When potassium phosphide (space group P63/mmc, #194) is calculated with PBEsol, the energy of formation is -0.23 eV/atom.
When Si (space group Ia-3) is calculated with MS2, the calculated band gap is 0.00 eV. Experiment gives Si (Ia-3) a band gap of 0.03 eV (far-infrared transmission).
We ran rVV10 on AgCo2BO4 (space group I-42m, #121) (remark: not the ground state; doubtful: it includes the strain energy of another functional's geometry) and found that its energy of formation is -1.24 eV/atom.
We ran r2SCAN+D3(BJ) on Ta2Nb3VC3 (space group P3m1, #156) and found that its density of states within about 0.2 eV of the Fermi level is 0.300 states/eV per atom.
We ran GAM on MoNb2CN2 (space group I4/mmm, #139) and found that its density of states within about 0.2 eV of the Fermi level is 0.513 states/eV per atom.
We ran WC on Zr3C2Si (space group P63/mmc) and found that its volume is 14.9 Å³/atom.
When Pb3Be2S5 (space group R-3m, #166) is calculated with rev-vdW-DF2, the calculated band gap is 0.00 eV.
We ran r2SCAN on MgZr2Rh (space group P4mm, #99) (under an applied pressure of 3 GPa) and found that its volume is 19.1 Å³/atom.
We ran Tersoff (force field) on ZnO (space group F-43m) (remark: without LO-TO splitting) and found that its top optical phonon is 661 cm-1. As measured, ZnO (P63mc) has a highest zone-centre phonon of 551.7 cm⁻¹ (single crystal, 10 K, inelastic neutron scattering).
We ran PBEsol on LaTeF (space group P4/nmm, #129) and found that its bulk modulus is 76 GPa.
We ran r2SCAN on Na2AcLuTe4 (space group P2/m, #10) (remark: without LO-TO splitting) and found that its top optical phonon is 157 cm-1.
When MgCdSeS (space group P1, #1) is calculated with rMS-RPBEl, the volume is 25.8 Å³/atom.